Calculated properties

[PBEsol0] Sc2YAlN4 [P4/mmm]: computed band gap = 1.78 eV
[DFT (PBEsol)] FeB-type HfSi [Pnma, orthorhombic]: computed band gap = 0.00 eV
[r2SCAN meta-GGA] MnSb [P63/mmc], started as Pnma: computed band gap = 0.00 eV
[DFT (PBEsol)] rhombohedral TiVCSi [R3m, rhombohedral]: computed band gap = 0.00 eV
[DFT (PBEsol)] hexagonal GeSe₂ [P6₂22, hexagonal] (remark: doubtful: the gap is so narrow that the bands may be crossed or inverted): computed band gap = 0.02 eV; vs experiment: GeSe2 (amorphous): optical gap 2.2 eV (optical absorption)
[DFT (PBE)] ordered GaSe₀.₅S₀.₅, two-dimensional (2D) nanosheet: computed band gap = 2.02 eV
[DFT (PBE)] tetragonal SrPbHfTiO₆ [I4̄, tetragonal], -1% biaxial strain parallel to (100): computed band gap = 2.51 eV
[HSE06@PBE] tetragonal BaSrHfSnO₆ [I4̄, tetragonal]: computed band gap = 5.87 eV
[GW (G0W0 from LDA)] wurtzite BN: computed band gap = 7.01 eV; vs experiment: BN (phase not stated): band gap 6.4 eV (300 K, indirect)
[r2SCAN meta-GGA] hexagonal PtSn [P6₃/mmc, hexagonal], lattice fixed to that of AuSn: computed band gap = 0.00 eV; vs experiment: unstrained PtSn (B8_1, P63/mmc): band gap 0 eV (a metal, no gap)
[PBE0] MgCd2ZnO4 [Pm]: computed band gap = 2.74 eV
[HSE06 hybrid DFT] cubic LaVO₃ [Pm3̄m, cubic], lattice fixed to that of NdVO₃: computed band gap = 0.00 eV; vs experiment: unstrained LaVO3 (perovskite, Pnma): optical gap 1.0 eV (approximate value)
[HSE06@PBE] HfO2 [C2/m], -1.6% biaxial strain in the (100) plane: computed band gap = 6.94 eV; vs experiment: unstrained HfO2 (phase not stated): band gap 5.5 eV
[HSE06@PBE] trigonal MgCdZnSe₃ [P3m1, trigonal]: computed band gap = 2.01 eV
[PBE+D3(BJ)] Hf3SnSe8 [P-3m1], -0.8% biaxial strain in the (0001) plane: computed band gap = 0.00 eV
[HSE06@PBE] CuAu-ordered GaAlN2 [P-4m2], +1% biaxial strain in the (001) plane: computed band gap = 3.89 eV
[HSE06@PBE] anatase-type SnO₂: computed band gap = 3.25 eV; vs experiment: SnO2 (P42/mnm): band gap 3.7 eV (n-type)
[rev-vdW-DF2] In2PAs [P-4m2]: computed band gap = 0.00 eV
[HSE06@PBE] hexagonal Cd₂InGaO₅ [P6₃/mmc, hexagonal]: computed band gap = 1.64 eV
[HSE06 hybrid DFT] wolframite-type ScTaO₄, -1.5% biaxial strain parallel to (001): computed band gap = 5.84 eV
[MS2] tetragonal K2SnCl6 [P4/mnc], +3.6% biaxial strain in the (001) plane: computed band gap = 3.19 eV
[PBE0] rhombohedral BaCO₃ [R32, rhombohedral]: computed band gap = 6.90 eV
[HSE06@PBE] tetragonal LiBaGaP₂ [I4̄m2, tetragonal], under uniaxial strain of -2% in the [001] direction: computed band gap = 0.85 eV
[DFT (PBEsol)] monoclinic ordered Sn₀.₅Ge₀.₂₅Si₀.₂₅N [Pc, monoclinic], lattice fixed to that of Zn₂GeSiN₄: computed band gap = 0.00 eV
[B3LYP] tetragonal PbTiO3 [P4mm]: computed band gap = 3.59 eV
[r2SCAN meta-GGA] trigonal TaW₅CN₅ [P3m1, trigonal]: computed band gap = 0.00 eV
[DFT-LDA] Ni5Hg4Ga [P4/m]: computed band gap = 0.00 eV
[DFT (PBE)] Li2BiCl5 [I4/m]: computed band gap = 2.25 eV
[PBE+D3(BJ)] KHgSb [P63/mmc], -1.5% uniaxial strain along [1-100]: computed band gap = 0.00 eV; vs experiment: KHgSb (P63/mmc): band gap 0.2 eV (roughly, an indirect gap, at 10 K, by angle-resolved photoemission, on a single crystal)
[vdW-DF-C09] triclinic Li₂H₆SeSO₁₀ [P1, triclinic]: computed band gap = 4.01 eV
[DFT-LDA] monoclinic Sc₂Al₃BN₆ [Cm, monoclinic]: computed band gap = 2.41 eV
[r²SCANh] InGa4AlN6 [P3m1]: computed band gap = 1.93 eV